crystal & space group & case & observed & functional & remark & result \\
\hline
CN2Ti3 & I4/mmm, tetragonal & - & - & GGA-PBEsol & - & electronic density of states near the Fermi level (within about 0.2 eV) 0.344 states/eV per atom; free-carrier plasma energy averaged over all directions 6.268 eV; unscreened plasma energy in the basal plane 6.755 eV; ωp ∥ c 5.156 eV; orientation-averaged ρλ product 8.289 10⁻¹⁶ Ω m²; product of resistivity and electron mean free path in the ab plane 7.282 10⁻¹⁶ Ω m² \\
LaAgSb2 & P4/nmm & - & - & PBEsol+SOC & doubtful & electronic density of states near the Fermi level (within about 0.2 eV) 0.261 states/eV per atom \\
CaNi2P2 & I4/mmm, tetragonal & - & - & r²SCAN & - & electronic density of states near the Fermi level (within about 0.2 eV) 0.418 states/eV per atom; free-carrier plasma energy averaged over all directions 4.703 eV; unscreened plasma energy in the basal plane 4.380 eV; ωp ∥ c 5.290 eV; orientation-averaged ρλ product 12.23 10⁻¹⁶ Ω m²; product of resistivity and electron mean free path in the ab plane 13.65 10⁻¹⁶ Ω m² \\
NiRhTi2 & P4/mmm, tetragonal & same cell size and shape as RhNiAl2 & - & r²SCAN & - & electronic density of states near the Fermi level (within about 0.2 eV) 1.112 states/eV per atom \\
shandite-type Ni3Sn2S2 & R-3m & +0.75% biaxial strain in the (0001) plane & - & r²SCAN & - & electronic density of states near the Fermi level (within about 0.2 eV) 0.433 states/eV per atom; E_strained − E_unstrained 0.741 meV/atom; average in-plane stress (tensile positive) 0.965 GPa \\
Sb2V & I4/mcm, tetragonal & same cell size and shape as TiSb2 & - & GGA-PBEsol & - & electronic density of states near the Fermi level (within about 0.2 eV) 0.937 states/eV per atom; spin polarisation of the electronic states near the Fermi level 0.00 %; maximum local spin moment 0.182 Bohr magnetons; free-carrier plasma energy averaged over all directions 3.149 eV; unscreened plasma energy in the basal plane 2.948 eV; ωp ∥ c 3.515 eV \\
Cu & - & - & - & GGA-PBE & - & electronic density of states near the Fermi level (within about 0.2 eV) 0.308 states/eV per atom; average vF 10.75 10⁵ m/s \\
rock-salt CTa & - & - & plasma energy 7.9 eV (fit to optical phase data) & WC & - & electronic density of states near the Fermi level (within about 0.2 eV) 0.315 states/eV per atom; average vF 9.586 10⁵ m/s; free-carrier plasma energy averaged over all directions 8.277 eV; orientation-averaged ρλ product 6.962 10⁻¹⁶ Ω m² \\
half-Heusler BiMgNi & - & - & - & r²SCAN & - & electronic density of states near the Fermi level (within about 0.2 eV) 0.468 states/eV per atom; average vF 7.051 10⁵ m/s \\
AlCu & Pmmn, orthorhombic & - & - & r²SCAN & - & electronic density of states near the Fermi level (within about 0.2 eV) 0.222 states/eV per atom; average vF 8.660 10⁵ m/s; free-carrier plasma energy averaged over all directions 6.613 eV; orientation-averaged ρλ product 12.24 10⁻¹⁶ Ω m² \\
N3Nb2Ti & P-6m2, hexagonal & - & - & GGA-PBEsol & - & electronic density of states near the Fermi level (within about 0.2 eV) 0.396 states/eV per atom; G_Hill 200.5 GPa; isotropic Young's modulus in the Voigt–Reuss–Hill (VRH) scheme 496.1 GPa; elastic stiffness coefficient c11 575.5 GPa; elastic stiffness coefficient c12 194.0 GPa; elastic stiffness coefficient c13 126.3 GPa \\
GeIn & Pm-3m, cubic & same cell size and shape as PdIn & - & r²SCAN & - & electronic density of states near the Fermi level (within about 0.2 eV) 0.425 states/eV per atom; average vF 14.77 10⁵ m/s; free-carrier plasma energy averaged over all directions 13.32 eV; orientation-averaged ρλ product 4.677 10⁻¹⁶ Ω m² \\
Mo2W & I4/mmm, tetragonal & same cell size and shape as TiMo2 & - & PBEsol+SOC & - & electronic density of states near the Fermi level (within about 0.2 eV) 0.559 states/eV per atom; average vF 7.182 10⁵ m/s \\
Ge2HfNb & P4/mmm, tetragonal & - & - & optB86b-vdW & - & electronic density of states near the Fermi level (within about 0.2 eV) 0.630 states/eV per atom; average vF 3.901 10⁵ m/s \\
TiW3 & Cmmm, orthorhombic & - & - & DFT-LDA & - & electronic density of states near the Fermi level (within about 0.2 eV) 0.777 states/eV per atom; average vF 4.711 10⁵ m/s \\
Al2CoCu & Fm-3m, cubic & - & - & GGA-PBE & - & electronic density of states near the Fermi level (within about 0.2 eV) 0.517 states/eV per atom; average vF 5.523 10⁵ m/s \\